Simulation summary

PBEsol run on ordered PbS0.5Se0.25Te0.25 [Cmmm], -2% uniaxial strain along [010] finished: lattice parameter along the a axis = 8.635 Å, b-axis length = 11.96 Å, c-axis lattice parameter = 4.320 Å, crystal density = 8.181 g/cc, avg. NN distance r_NN = 2.975 Å, minimum first-shell coordination distance d_min of Se = 2.926 Å
WC run on GeTi3O8 [P2/m] finished: computed band gap E_g = 1.58 eV
PBE run on rock-salt TiN [Fm-3m] finished: V/N = 9.6 Å^3/atom; vs experiment: volume = 9.51 Å³/atom (diffraction)
PBEsol run on Cu3Ti-type SnCu3, -1% uniaxial strain along [001] finished: longest center-to-vertex distance in the Sn coordination polyhedron = 2.739 Å, average strain perpendicular to the loading direction = 0.343 %